DFT results

According to PBE, Ru2SrBaO6 in Amm2 has a volume of 13.0 Å³/atom.
At the PBEsol level, Hg2Cd4SeS5 in P3m1 shows a volume of 25.5 Å³/atom.
At the MACE-MPA-0 (machine-learned potential) level, Ti2AlAuO6 in Pmm2 (under 10 GPa pressure) shows a volume of 11.1 Å³/atom.
At the PET-OMAD-S+D3(BJ) (machine-learned potential) level, Ga2TeSe in P-3m1 (+2.4% (0001) biaxial strain) shows a volume of 26.3 Å³/atom.
When NiGe (Pnma) is measured, the volume is 13.40 Å³/atom (diffraction). At the LDA level, orthorhombic NiGe shows a volume of 12.8 Å³/atom.
According to PBE+D3(BJ), Al2NP in R-3m has a volume of 11.7 Å³/atom.
According to PBE, Ti2HfN3 in P-3m1 has a volume of 10.3 Å³/atom.
At the PET-MAD-S 1.6 (machine-learned potential) level, Hg4S3Te in I-42m shows a volume of 28.3 Å³/atom.
At the GFN1-xTB (tight binding) level, Si2GeSn in Pmm2 (-1.6% biaxial strain in the (001) plane) shows a volume of 24.3 Å³/atom.
At the PBE level, MgHgSeTe in P4/mmm shows a volume of 26.1 Å³/atom.
At the LDA level, Ga7InAs8 in P3m1 shows a volume of 22.7 Å³/atom.
According to PET-OMat-S (machine-learned potential), Ca2LaFeO6 in R-3 (-3.6% biaxial strain in the (0001) plane) has a volume of 13.0 Å³/atom.
According to PET-OMat-S (machine-learned potential), GeC in Pm (-0.5% uniaxial deformation along [100]) has a volume of 12.7 Å³/atom.
At the PBEsol level, GaInN2 in Cm (+3% uniaxial deformation along [001]) shows a volume of 13.5 Å³/atom.
According to PBE, Sn2Ge3Pb3 in P3m1 has a volume of 34.0 Å³/atom.
According to PBE+D3(BJ), TlCsF3 in Pm-3m has a volume of 21.5 Å³/atom.